DFT results

Q: What does SevenNet-l3i5 (machine-learned potential) give for ordered InAs0.5Sb0.5 [Cm, no. 8]?
A: The volume is 33 Å³/atom.

Task: estimate the PBEsol result for RbCsI2Se6 [Pm].
Answer: volume 35 Å³/atom

Task: estimate the AM05 result for AlSi2 [P4/mmm, no. 123].
Answer: volume 15 Å³/atom

Q: What does SevenNet-l3i5 (machine-learned potential) give for Mg2O8PbSnZn2 [C2/m, no. 12]?
A: The volume is 12 Å³/atom.

Q: What does r2SCAN give for AlGa2PSb2 [P3m1, no. 156] (+0.75% uniaxial strain along [1-100])?
A: The volume is 26 Å³/atom.

Task: estimate the PET-MAD-S 1.6 (machine-learned potential) result for ordered Zr0.5Ti0.5CoCuIn [P-4m2, no. 115] (+0.8% biaxial strain in the (110) plane).
Answer: volume 15 Å³/atom

Task: estimate the HSE06 result for AsBiLi6 [P-6m2, no. 187].
Answer: volume 18 Å³/atom

Task: estimate the PET-MAD-S 1.6 (machine-learned potential) result for dolomite-type B2BaO6Ti [R-3, no. 148].
Answer: volume 12 Å³/atom
In the lab, it shows a volume of 11.92 Å³/atom (diffraction).

Q: What does PBEsol give for Y2S3 [C2/c]?
A: The volume is 25 Å³/atom.
In the lab, Y2S3 (P21/m) shows a volume of 23.57 Å³/atom (293 K, diffraction).

Q: What does PBE0 give for Cd3Se2Te [P3m1] (+3% biaxial strain in the (0001) plane)?
A: The volume is 32 Å³/atom.

Q: What does Tersoff (force field) give for GeSi5 [I-4m2]?
A: The volume is 20 Å³/atom.

Task: estimate the PBEsol result for AsGeK [P3m1, no. 156].
Answer: volume 27 Å³/atom

Q: What does MS-PBEl give for L12 CrNi3 (+1% uniaxial strain along [001])?
A: The volume is 11 Å³/atom.

Task: estimate the PET-MAD-S 1.6 (machine-learned potential) result for Cd3ZnS2Te2 [P3m1] (at 3 GPa).
Answer: volume 27 Å³/atom

Q: What does PBEsol give for Al2In2NP3 [P3m1, no. 156]?
A: The volume is 20 Å³/atom.

Task: estimate the HSE06 result for VFeBi [P63/mmc] (remark: doubtful: the cell isn't fully relaxed).
Answer: volume 20 Å³/atom

Q: What does r2SCAN give for GeLa2Rh3 [R-3m, no. 166] (-1.5% biaxial strain in the (0001) plane)?
A: The volume is 19 Å³/atom.

Task: estimate the HISS+SOC result for CInTi2Zr [P4/mmm, no. 123].
Answer: volume 16 Å³/atom

Task: estimate the GAM result for Cd3CoNi2Pt6 [C2/m, no. 12].
Answer: volume 16 Å³/atom

Task: estimate the PBEsol result for Ge2N2O [Cmc21] (+1.6% biaxial strain in the (001) plane).
Answer: volume 14 Å³/atom
In the lab, unstrained Ge2N2O (Cmc21) shows a volume of 13.68 Å³/atom (diffraction).

Q: What does MACE-MPA-0 (machine-learned potential) give for Pb2SnMgSe4 [Pm]?
A: The volume is 33 Å³/atom.

Q: What does r2SCAN give for delafossite CuO2Sc [R-3m, no. 166] (+1.5% biaxial strain in the (11-20) plane)?
A: The volume is 13 Å³/atom.
As measured, unstrained CuO2Sc (R-3m) has a volume of 12.75 Å³/atom (diffraction).

Q: What does MACE-MPA-0 (machine-learned potential) give for VWZr [P4/nmm, no. 129]?
A: The volume is 17 Å³/atom.

Task: estimate the r2SCAN result for zinc germanium phosphide [P-4m2, no. 115].
Answer: volume 20 Å³/atom
In the lab, ZnGeP2 (I-42d) shows a volume of 20.05 Å³/atom (diffraction).

Q: What does HSE06 give for BaBi2O6 [P-31m]?
A: The volume is 17 Å³/atom.

Task: estimate the MACE-MPA-0 (machine-learned potential) result for CuHg3Ti4 [I4/mmm, no. 139].
Answer: volume 18 Å³/atom

Q: What does SevenNet-0 (machine-learned potential) give for BiCa2IO6 [R3, no. 146]?
A: The volume is 16 Å³/atom.

Task: estimate the r2SCAN result for MoN2V [P312, no. 149].
Answer: volume 9 Å³/atom

Task: estimate the r2SCAN+D3(BJ) result for O4S2Ti3 [C2/m, no. 12].
Answer: volume 15 Å³/atom

Task: estimate the PET-MAD-S 1.6 (machine-learned potential) result for As2In7Sb5 [R3m, no. 160] (+0.75% uniaxial strain along [11-20]).
Answer: volume 33 Å³/atom

Task: estimate the HSE06 result for Al3Ga2Ta [P-4m2, no. 115].
Answer: volume 17 Å³/atom

Task: estimate the PET-MAD-S 1.6 (machine-learned potential) result for TaTi5C3 [R3].
Answer: volume 13 Å³/atom